We ran LDA on a (11-20)-oriented surface of Al4P2AsSb in R3m (t_film = 4.1 Å) and found that its electron affinity (EA) is 3.9 eV.

We ran PBE on a neutral P vacancy in Al3N2P in Imm2 (30-atom cell) and found that its mean radial displacement of the defect's first coordination shell (positive outward) is -0.130 Å and its largest displacement of a host atom is 0.350 Å.

We ran PBE on the (10-10) surface of PtPb in P63/mmc (14.9 Å film) and found that its DOS near EF (about ±0.2 eV) is 0.553 states/eV per atom.

We ran PBEsol on a (100)-oriented surface of In3PAs2 in I-4m2 (t_film = 6.4 Å) and found that its surface energy σ is 0.6 J m-2.

When the (010) surface of BeVMn in Ama2 (7.7 Å film) is calculated with PBEsol (remark: doubtful), the average distance from each atom to its closest neighbor is 2.237 Å, the film thickness measured between the outermost atomic centers is 6.493 Å and the shortest interatomic distance d_min is 2.149 Å.

In experiments on the (100) surface of Ga2O3 (C2/m), the electron affinity is 4 eV (single crystal, (100) face, photoemission spectroscopy). We ran PBEsol on a (100)-oriented surface of monoclinic gallium oxide (t_film = 11.9 Å) and found that its electron affinity (EA) is 4.9 eV.

When the (010) surface of Ta2AsP in Imm2 (5.1 Å film) is calculated with PBE+SOC, the electron work function is 4.5 eV.

In experiments on TiO2 (P42/mnm), the ionisation energy is 7.36 eV (single crystal, (001) face, photoelectron spectroscopy). When a (001)-oriented surface of titanium dioxide(B) (t_film = 12.5 Å) is calculated with revPBE, the IP is 6.7 eV.

Experiment gives Bi2Te3 (rhombohedral tetradymite, R-3m) a band gap of 0.14 eV (film, 10 layers, 300 K, ARPES). When a sheet of bismuth telluride in R-3m (1 ML) is calculated with LDA, the calculated bandgap is 1.0 eV.

We ran PBEsol on a neutral Ti vacancy in TiNbCo4 in F-43m (24-atom cell, from the pure elements) and found that its formation energy E_f is 3.0 eV.

When AlGa2B3N3P3 in P31m is calculated with revPBE, the heat of formation is -0.4 eV/atom.

We ran PBE on an O dopant on a N site (ON) in La2NP in R-3m (+1% equibiaxial strain in (0001) ∥ cubic {111}, replacing 1 in every 7) and found that its ΔE_sub is -3.7 eV.

When LiNbO3 (R3c) is measured, the volume is 10.62 Å³/atom (300 K, diffraction). We ran PBE on ferroelectric lithium niobate in R3c and found that its V/N is 11 Å^3/atom.

When GaAl4P5 in I-4 is calculated with PBE, the calculated bandgap is 1.6 eV.

We ran PBEsol+D3(BJ) on In2Ga2AlAs5 in Cm and found that its calculated largest gap near EF is 0.257 eV and its calculated gap between the highest occupied and lowest unoccupied levels is 0.257 eV.

We ran PBEsol on Cu2GaInO4 in P-3m1 and found that its cell length a is 3.138 Å, its c is 11.54 Å, its density ρ is 6.338 g/cm3, its average distance from each atom to its closest neighbor is 1.899 Å and its shortest interatomic distance d_min is 1.833 Å.

We ran PBEsol on CuNi2O4 in Fd-3m and found that its total magnetic moment per atom is 0.1 Bohr magnetons per atom.

Experimentally, WS2 (2H monolayer, P63/mmc) has an optical gap of 1.95 eV (monolayer, film, 280 K, photoluminescence). We ran LDA (VWN) on a sheet of 2H-WS2 in P63/mmc (2 layers) and found that its calculated bandgap is 1.4 eV.

We ran PBE on CdTlIn3As4Se in R3m and found that its density ρ is 5.724 g/cm3, its average distance from each atom to its closest neighbor is 2.674 Å, its cell length a is 4.400 Å, its c is 53.98 Å, its mean nearest-neighbour (NN) distance of indium for a coordination number of 4 is 2.684 Å and its mean nearest-neighbour (NN) distance of thallium for a coordination number of 4 is 2.725 Å.

When Al2AsN in Cm is calculated with r2SCAN, the heat of formation is -0.7 eV/atom.

When neutral Zn on the Mo site (ZnMo) in double perovskite Ba2ZnMoO6 (40-site supercell, all Δμ = 0 relative to the elemental phases) is calculated with LDA (remark: doubtful: it includes the strain energy of another functional's geometry), the formation energy E_f is 9.8 eV.

When a (010)-oriented surface of LiSbSe2 in Cm (t_film = 5.6 Å) is calculated with PBE (remark: doubtful: it includes the strain energy of another functional's geometry), the surface energy σ is 0.1 J m-2.

When a Hg dopant on an In site (HgIn) (next to 1 In and 3 Te) in In3GaTeSe3 in P3m1 (site fraction 1/12) is calculated with LDA, the calculated gap between the highest occupied and lowest unoccupied levels is 0.000 eV.

When Br substituting for Se (site 5 of 6) in HfZrTiSe6 in P3m1 (16.7% Br) is calculated with PBE+D3(BJ), the cell length a is 3.619 Å, the c is 18.23 Å, the average of the 3 shortest interatomic distances from the doping site is 2.749 Å and the atomic volume change ΔΩ/Ω0 is 0.054 %.

We ran PBE on a (11-20)-oriented surface of Bi2Te3-type indium(III) telluride (t_film = 4.3 Å) and found that its surface energy σ is 0.1 J m-2.

When a (11-20)-oriented surface of GaAlPSb in P3m1 (t_film = 4.1 Å) is calculated with PBEsol, the electron affinity (EA) is 3.9 eV.

We ran PBE on PbFe2ZrO6 in R3 (remark: not the ground state; doubtful: the average over energy may be far from the value at the Fermi level itself, and can even change the other way) and found that its DOS near EF (about ±0.4 eV) is 0.246 states/eV per atom and its spin polarisation near the Fermi level is -10.72 %.

When a (10-10) film of titanium (thickness ≈ 13 Å, Al substituted for the outermost Ti) is calculated with WC, the electron work function is 4.4 eV.

We ran PBEsol on a (100)-oriented surface of In2GaNAs2 in Imm2 (t_film = 7.7 Å) and found that its average distance from each atom to its closest neighbor is 2.175 Å, its film thickness measured between the outermost atomic centers is 6.676 Å and its shortest interatomic distance d_min is 1.891 Å.

When a (111) film of Ni3Ga (about 8 Å thick, with Ge for the outermost Ga) is calculated with PBEsol (remark: doubtful), the total magnetic moment per atom is 0.2 Bohr magnetons per atom.

When the (11-20) surface of Cd2HgS2Se in P3m1 (8.6 Å film) is calculated with MS2, the IP is 5.9 eV.

We ran RPBE on a (100)-oriented surface of t-zirconia (t_film = 10.8 Å) and found that its IP is 5.7 eV.